Si2GeSn [Pmm2], +1% biaxial strain in the (001) plane; GGA-PBE; computed E_g 0.00 eV
HfPbCSn [P3m1]; GGA-PBEsol; D_calc 10.16 g/cm³; mean nearest-neighbour distance 2.442 Å; unit-cell parameter a 3.406 Å; length of lattice vector c 16.80 Å; mean distance d_avg of the 4 nearest atoms from the Hf site 3.078 Å
BaSrFeBiO6 [F-43m], -0.5% uniaxial strain along [110]; PET-OMat-S (machine-learned potential) (remark: not the ground state); cell volume per atom 14.3 Å³/atom
AgZn [Pm-3m], on the lattice of CuZn; LDA; bulk modulus K 383 GPa
Ni4Ge3Si3 [P-6m2]; SevenNet-l3i5 (machine-learned potential); bulk modulus K 148 GPa
orthorhombic ZnGeN2 [Pna21], +1.5% uniaxial strain along [010]; GGA-PBE; longest Zn bond length in the first coordination shell 2.085 Å; average lateral strain -0.371 %
SrCaHf2O6 [Cmmm]; r2SCAN+D3(BJ)-ATM (remark: without LO-TO splitting); highest Γ-point phonon frequency 798 1/cm
CoAl2 [Fddd]; PET-OMat-S (machine-learned potential); bulk modulus K 112 GPa
MnNi [P-6m2]; MACE-MPA-0 (machine-learned potential) (remark: not the ground state); cell volume per atom 11.0 Å³/atom [measured: MnNi (P4/mmm): volume = 11.89 Å³/atom (diffraction)]
quartz (SiO2) [P3221]; PET-OMAD-S+D3(BJ) (machine-learned potential); cell volume per atom 12.3 Å³/atom [measured: volume = 12.58 Å³/atom (298 K, diffraction)]
CrPI [P-6m2]; rev-vdW-DF2; density of states N(E) averaged over approximately E_F ± 0.2 eV 0.626 states/eV per atom; spin polarization near E_F 58.29 %; maximum local spin moment 3.573 Bohr magnetons
AuGaOTe [R3m], at 2 GPa; PBE+D4; density of states N(E) averaged over approximately E_F ± 0.2 eV 0.262 states/eV per atom